At the HSE06@PBE level, potassium yttrium tetrafluoride(11-20) (R-3m, No. 166) (5.9 Å thick) shows a calculated direct gap Eg,dir of 8.371 eV.
At the SCAN level, a neutral silicon vacancy defect (v_Si) (next to 2 Ge, 7 Si, 2 Ta and 3 Ti) in TiTa2Ge2Si4 (C2, No. 5) (27 atoms/cell) shows an electronic DOS in a window of about ±0.4 eV centered on the Fermi energy of 0.360 states/eV per atom.
At the PET-OMat-S (machine-learned potential) level, Hg2In3GaSe8 (C2, No. 5) shows a ΔHf of -0.47 eV/atom.
At the PET-OMat-S (machine-learned potential) level, a gallium-for-germanium substitution (Ga_Ge) (site 2 of 2) in Pt2Ge (P31m, No. 157) (substituted fraction x = 1/9) shows a substitutional energy of -0.46 eV.
At the r2SCAN level, ordered Sn0.5Si0.5O2(110) (C2221, No. 20) (5.1 Å thick) shows an IP of 8.61 eV.
At the PBEsol level, the (001) surface of SnZnSi2O6 (C2/c) (7.7 Å film) shows a CBM depth below vacuum of 3.53 eV.
According to PET-OMat-S (machine-learned potential), indium metal(110) (Im-3m, No. 229) (15.7 Å thick) has a surface energy per unit area of 0.26 J/m^2. In experiments on In (I4/mmm), the mean surface energy is 0.6 J/m².
At the Stillinger-Weber (force field) level, a free-standing 2D crystal of W2Mo2SeS3Te4 shows a mixing energy relative to isostructural WMoS2Te2 and WMoSe2Te2 sheets of 0.900 meV per atom.
At the MS2 level, ordered Sn0.5Ge0.5O2(001) (I41/a, No. 88) (10.7 Å thick) shows an IP of 8.06 eV.
According to MACE-MPA-0 (machine-learned potential), a neutral nitrogen vacancy defect (v_N) (site 1 of 4) in SnGe2Si3N8 (C2, No. 5) (vs. pure elements, 28 atoms/cell) has an energy of formation of 3.00 eV.
At the PBE level, α-quartz silicon(IV) oxide shows a mean atomic volume of 13.4 Å3/atom. As measured, SiO2 (P3221) has a volume of 12.58 Å³/atom (298 K, diffraction).
According to revPBE+D3(BJ), the (100) surface of GeSiO4 (P-421m) (8.6 Å film) has an IP of 8.26 eV.
At the MACE-MPA-0 (machine-learned potential) level, a tin-for-indium substitution (Sn_In) in Sc5InN6 (P-3m1, No. 164) (substituted fraction x = 1/4) shows a substitutional energy of 0.49 eV.
At the PBE level, an antimony-for-titanium substitution (Sb_Ti) in pyrophanite (manganese metatitanate) (R-3, No. 148) (substituted fraction x = 1/8) shows a net magnetic moment of the simulation cell (spin only) of 1 μ_B and a max. atomic spin moment ms of 4.327 μ_B.
At the HSE06@PBE level, rutile hafnium(IV) oxide(100) (4.8 Å thick) shows an IP of 8.88 eV.
According to revPBE, an indium-for-manganese substitution (In_Mn) in CdMnS2 (R3m, No. 160) (In doping level: 25%) has a net magnetic moment of the simulation cell (spin only) of 14.09 μ_B and a max. atomic spin moment ms of 4.436 μ_B.
According to r2SCAN, scandium orthoniobate(001) (I41/a, No. 88) (10.6 Å thick) has a calculated band gap of 3.65 eV. Experiment gives bulk ScNbO4 (monoclinic wolframite-type, P2/c) a band gap of 4.8 eV (powder, UV-vis diffuse reflectance).
At the PBEsol level, the (100) surface of NbRuAl2 (I-4m2) (3.9 Å film) shows a mean nearest-neighbor separation of 2.558 angstrom, a film thickness measured between the outermost atomic centers of 2.840 angstrom and a shortest interatomic distance of 2.546 angstrom.
At the SevenNet-0 (machine-learned potential) level, the (001) surface of Ta2NbSi6 (C222) (19.8 Å film) shows a surface energy per unit area of 1.56 J/m^2.
According to LDA, AgCu2Sn(010) (P21/m, No. 11) (6.5 Å thick) has a mean nearest-neighbor separation of 2.603 angstrom, a film thickness measured between the outermost atomic centers of 4.742 angstrom and a shortest interatomic distance of 2.488 angstrom.
According to AM05, Mg2Zn5CdO8 (P1) (remark: doubtful: it includes the strain energy of another functional's geometry) has a MgZn3O4–MgCd3O4 mixing energy (Cmc21 endmembers as reference) of 11.40 meV per atom.
At the PBE level, a neutral Ge vacancy (next to 3 Ge and 1 Si) in Ge3Si (P3m1) (36-atom cell) shows an average outward movement of the atoms coordinating the defect site of -0.320 angstrom and a greatest distance moved by any host atom of 0.356 angstrom.
At the PBEsol level, the (010) surface of MgCd2HgSe4 (Cm) (8.6 Å film) shows a CBM depth below vacuum of 4.39 eV.
According to SevenNet-l3i5 (machine-learned potential), In4AlGaAs6 (Cm) has a mean atomic volume of 27.6 Å3/atom.